monoclinic Cr3Te4, treated as non-magnetic
functional: PBEsol
lattice constant a: 13.51 Å
cell length b: 3.397 Å
c lattice constant: 6.462 Å
mass density: 8.242 g/cc
average nearest-neighbor distance: 2.569 Å
experiment: Cr3Te4 (C2/m): a = 13.977, b = 3.93, c = 6.862 Å (synchrotron powder XRD, on the paper's own axes)

PtS2, sheet
functional: PBE
lattice constant a: 3.574 Å
average nearest-neighbor distance: 2.403 Å
thickness excluding van der Waals radii: 2.463 Å

Y3MnRh5 [R-3, rhombohedral]
functional: PBE
lattice constant a: 8.096 Å
c lattice constant: 17.17 Å

NiAs-type MoN [P63/mmc, hexagonal], +1.5% (0001) biaxial strain
functional: PBE
lattice constant a: 2.898 Å
c lattice constant: 5.642 Å
mass density: 8.900 g/cc
average nearest-neighbor distance: 2.188 Å
shortest N–neighbor distance in the first coordination shell: 2.188 Å
maximum first-shell N–neighbour separation r_max: 2.188 Å
experiment: unstrained MoN (hexagonal): density = 9.2 g/cm³ (298 K)